First-principles data

r2SCAN predicts that HfZr$_{2}$Pt$_{4}$Sb$_{4}$ (I$\bar{4}$2m, No. 121) has an average volume per atom of 23.1 Å³ per atom.
r2SCAN gives Mg$_{5}$Ga$_{4}$Sn (P4/mmm, No. 123) an average volume per atom of 19.5 Å³ per atom.
r2SCAN predicts that Zr$_{2}$TaGe$_{2}$ (P4/mbm, No. 127) has an average volume per atom of 18.4 Å³ per atom.
r2SCAN gives Hf$_{2}$ZrAl$_{2}$ (P4/mbm, No. 127) an average volume per atom of 19.9 Å³ per atom.
r2SCAN predicts that ScHf$_{4}$S$_{8}$ (R$\bar{3}$m, No. 166) has an average volume per atom of 20.8 Å³ per atom.
r2SCAN gives La2RuPd3Ge4 (P-4m2) an average volume per atom of 19.2 Å³ per atom.
r2SCAN+rVV10 gives Sr$_{10}$In$_{2}$N$_{3}$ (C2/m, No. 12) an average volume per atom of 30.7 Å³ per atom.
r2SCAN gives Mg5In12Sn2 (C2/m) an average volume per atom of 25.2 Å³ per atom.
r2SCAN gives V2Rh3Ir3 (Pmmm) an average volume per atom of 13.6 Å³ per atom.
r2SCAN predicts that MgIn$_{4}$SnS$_{8}$ (R3m, No. 160) has an average volume per atom of 23.7 Å³ per atom.
r2SCAN+rVV10 gives Tl2CeCu2Se4 (C2/m) an average volume per atom of 24.7 Å³ per atom.
r2SCAN predicts that CsGeH$_{3}$ (Pnma, No. 62) has an average volume per atom of 21.7 Å³ per atom.
r2SCAN gives BaPuO$_{2}$N (P4/mmm, No. 123) an average volume per atom of 16.4 Å³ per atom.
r2SCAN+rVV10 predicts that BaAgZnSb2 (I-4m2) has an average volume per atom of 27.1 Å³ per atom.
r2SCAN predicts that La$_{3}$Co$_{4}$Ni$_{2}$ (C2/m, No. 12) has an average volume per atom of 19.6 Å³ per atom.
r2SCAN predicts that Re$_{6}$RhPt (P$\bar{6}$m2, No. 187) has an average volume per atom of 14.5 Å³ per atom.
r2SCAN predicts that NaLiPdF$_{5}$ (C2/c, No. 15) has an average volume per atom of 13.3 Å³ per atom.
Experiment gives GdVO4 (I41/amd) a volume of 13.63 Å³/atom (diffraction). r2SCAN predicts that GdVO$_{4}$ (I4$_{1}$/a, No. 88) has an average volume per atom of 12.2 Å³ per atom.
r2SCAN gives Ni$_{4}$Cu$_{5}$ (I4/mmm, No. 139) an average volume per atom of 10.9 Å³ per atom.
r2SCAN gives BaO6H4 (P1) an average volume per atom of 10.6 Å³ per atom.
r2SCAN gives VCrC2 (R-3m) an average volume per atom of 8.9 Å³ per atom.
r2SCAN+rVV10 gives C$_{16}$H$_{14}$INO (P2$_{1}$, No. 4) an average volume per atom of 10.7 Å³ per atom.
r2SCAN+rVV10 gives Ba$_{2}$Ca$_{2}$P$_{2}$S (I4/mmm, No. 139) an average volume per atom of 30.9 Å³ per atom.
r2SCAN predicts that Y$_{6}$CoNi (Pmc2$_{1}$, No. 26) has an average volume per atom of 26.4 Å³ per atom.
r2SCAN gives CaPr2B10O19 (C2) an average volume per atom of 10.2 Å³ per atom.
r2SCAN gives Mg$_{5}$RhAu$_{6}$ (Immm, No. 71) an average volume per atom of 17.0 Å³ per atom.
r2SCAN gives Tb2OsB6 (Pbam) an average volume per atom of 10.8 Å³ per atom.
r2SCAN predicts that LiRa$_{4}$Sb$_{3}$O$_{12}$ (Im$\bar{3}$m, No. 229) has an average volume per atom of 14.7 Å³ per atom.
r2SCAN predicts that Y$_{2}$Pd (Pnma, No. 62) has an average volume per atom of 25.5 Å³ per atom.
r2SCAN gives BaLaNi$_{2}$As$_{2}$ (P$\bar{3}$m1, No. 164) an average volume per atom of 22.2 Å³ per atom.
r2SCAN predicts that SrCaNi$_{2}$ (Amm2, No. 38) has an average volume per atom of 23.9 Å³ per atom.
r2SCAN+rVV10 predicts that La5Te5S (C2/m) has an average volume per atom of 34.6 Å³ per atom.